First-principles data

Compound	Symmetry	System	Functional	Remark	Result	experiment
rutile-type SiO2	-	+3% uniaxial strain along [110]	non-SCC DFTB (tight binding)	-	volume 7.6 Å³/atom	unstrained SiO2 (P42/mnm): volume 7.75 Å³/atom (diffraction)
CuGaBr4	C2/m	-	DFT-LDA	-	shear modulus (Hill average) 15.73 GPa; Young's modulus (Hill average) 41.08 GPa; Poisson's ratio (Hill average) 0.306	-
orthorhombic ZnGeN2	Pna21	-1.5% biaxial strain in the (001) plane	HSE06@PBE	-	calculated smallest direct gap 3.328 eV	unstrained ZnGeN2 (Pna21): band gap 3.2 eV
InAl2Sb2As	P3m1	-	PET-OMat-S (machine-learned potential)	-	shear modulus (Hill average) 26.72 GPa; Young's modulus (Hill average) 67.73 GPa; elastic constant C11 89.48 GPa; elastic constant C12 30.79 GPa; elastic constant C13 25.16 GPa; elastic constant C33 95.39 GPa	-
LaLuO3	P3m1	-	SevenNet-0 (machine-learned potential)	without LO-TO splitting	top optical phonon 516 cm-1	-
ScAlO3	Cm	-	DFT-LDA	-	hole mass (harmonic mean over directions) 3.211 m_e	-
MgZnO2	Pmc21	-2% uniaxial strain along [100]	GGA-PBEsol	-	longest distance from O to its first shell of neighbours 1.980 Å; mean transverse strain 0.722 %	-
Ni4AgCuSn2	R-3m	+2.4% uniaxial strain along [1-100], other dimensions held	GGA-PBE	-	calculated band gap 0.00 eV	-
CoAgAl	I4mm	+0.8% uniaxial strain along [001]	GGA-PBE	doubtful	density of states within about 0.2 eV of the Fermi level 0.494 states/eV per atom	-
Re4S3Te5	P3m1	-	rVV10	-	elastic constant C33 55.99 GPa; elastic constant C44 10.17 GPa	-
Ag2AuSn	Pm	-	GGA-PBE	-	energy of formation -0.06 eV/atom	-
α-LiAlO2	R-3m	-	rigid-ion Morse (force field)	without LO-TO splitting	top optical phonon 849 cm-1	-
HfZr2Ti3N6	Cm	+1.5% biaxial strain in the (001) plane	GGA-PBEsol	-	density of states within about 0.4 eV of the Fermi level 0.379 states/eV per atom; energy relative to the unstrained cell 8.520 meV/atom; mean in-plane stress, positive in tension 8.557 GPa	-
PdCd3	Pm-3m	-	r²SCAN	-	elastic constant C44 44.32 GPa; Poisson's ratio (Hill average) 0.372; longitudinal speed of sound in a polycrystal 3.623 km/s; transverse speed of sound in a polycrystal 1.637 km/s; elastic Debye temperature 207.7 K	-
Zr3Nb2WN6	Cmmm	-	GGA-PBE	doubtful: it includes the strain energy of another functional's geometry	energy of formation -1.16 eV/atom	-
Hf4Sn2SiGeO16	P-4m2	-1.6% uniaxial strain along [110]	r²SCAN	-	volume 12.0 Å³/atom	-
Cs2RbF3	I4/mmm	+2.4% biaxial strain in the (110) plane, other dimensions held	GGA-PBE	-	lowest optical phonon at the zone centre (negative if imaginary) 36.48 cm⁻¹; mean electronic relative permittivity 2.172	-
Ga2TeSe	P3m1	-	MACE-MPA-0+D3(BJ) (machine-learned potential)	-	elastic constant C44 13.46 GPa; Poisson's ratio (Hill average) 0.250	-
Mo2Se3Te	P3m1	P3m1 order with 24% unlike pairs	PBE+D3(BJ)	-	volume 20.7 Å³/atom	-
Al2PAs	R3m	+1.2% shear strain between [0001] and [1-100]	BLYP	-	energy relative to the unstrained cell 0.412 meV/atom; shear stress 0.478 GPa	-
TaIrCo2	P4/mmm	-	GGA-PBEsol	without LO-TO splitting	top optical phonon 244 cm-1	-
Nb4S7Se	Cm	-	GGA-PBE	doubtful: it includes the strain energy of another functional's geometry	energy of formation -1.03 eV/atom	-
InGaAlN3	P3m1	-	HSE06@PBE	-	calculated band gap 1.80 eV	-
Co4GaAlO7	P63/mmc	-	PBE+U	-	net moment 0.00 μB/atom	-
PdTeSe	P3m1	+1% biaxial strain in the (11-20) plane	PBE+D3(BJ)	-	density of states within about 0.2 eV of the Fermi level 0.484 states/eV per atom; energy relative to the unstrained cell 1.083 meV/atom; mean in-plane stress, positive in tension 0.974 GPa	-
Ta2WMo2	Fmmm	-	PET-OMat-S (machine-learned potential)	-	volume 16.8 Å³/atom	-
Ge2SiN4	Cc	-0.5% biaxial strain in the (001) plane	GGA-PBEsol	-	volume 10.8 Å³/atom	-
Cd4CoO5	C2/m	-	PBE+U	-	volume 12.9 Å³/atom	-
Na4Au2SbAs	Amm2	-1.5% biaxial strain in the (100) plane	PET-OMAD-S (machine-learned potential)	-	volume 23.2 Å³/atom	-
Cd2AsCl	R3m	-	DFT-LDA	-	lowest optical phonon at the zone centre (negative if imaginary) 27.18 cm⁻¹	-
MgZn2S2Se	P3m1	-	SevenNet-0 (machine-learned potential)	-	energy of formation -0.97 eV/atom	-
ZrSSe	P21/m	-	optB88-vdW	-	volume 24.7 Å³/atom	-